Q: What does r²SCAN give for K2 Mo9 S11 (R-3c)?
A: The average volume per atom is 21 Å³ per atom.
Experiment gives it a volume of 20.29 Å³/atom (293 K, diffraction).

Q: What does r²SCAN give for Mg3 Mn1 N6 Ta2 (C2/m)?
A: The average volume per atom is 11 Å³ per atom.

Q: What does r2SCAN+rVV10 give for C2H12Cl2N8O10Sr (P-1)?
A: The average volume per atom is 10 Å³ per atom.
In the lab, it shows a volume of 10.60 Å³/atom (153 K, diffraction).

Q: What does r2SCAN+U give for Mn1 O12 P3 Ti1 Zn1 (Cc)?
A: The average volume per atom is 12 Å³ per atom.

Q: What does r²SCAN give for Ag4 Ca3 Pd2 (C2/m)?
A: The average volume per atom is 22 Å³ per atom.

Q: What does r2SCAN+rVV10 give for Cs2KLuSb2 (Ibam)?
A: The average volume per atom is 44 Å³ per atom.

Q: What does r²SCAN give for In2 Sn1 Zr9 (P4/mmm)?
A: The average volume per atom is 22 Å³ per atom.

Q: What does r²SCAN give for HfZrCTe (R3m)?
A: The average volume per atom is 18 Å³ per atom.

Task: estimate the r²SCAN result for Ca1 Ge1 Pt1 Si1 (Cmcm).
Answer: average volume per atom 19 Å³ per atom

Task: estimate the r²SCAN result for Ca1 Mg2 O6 W1 (R3).
Answer: average volume per atom 11 Å³ per atom

Task: estimate the r2SCAN+rVV10 result for C14H12O2Se (C2/c).
Answer: average volume per atom 10 Å³ per atom

Task: estimate the r²SCAN result for K1 Mo2 O8 Tl1 (P-3m1).
Answer: average volume per atom 18 Å³ per atom

Task: estimate the r²SCAN result for Al2 Ge2 Sc1 (P-3m1).
Answer: average volume per atom 19 Å³ per atom

Task: estimate the r2SCAN+rVV10 result for I1 N3 Rb2 (P4/mbm).
Answer: average volume per atom 26 Å³ per atom

Task: estimate the r²SCAN result for WCr2Rh9 (R3m).
Answer: average volume per atom 14 Å³ per atom

Q: What does r²SCAN give for Ca1 Gd1 O2 (R-3m)?
A: The average volume per atom is 14 Å³ per atom.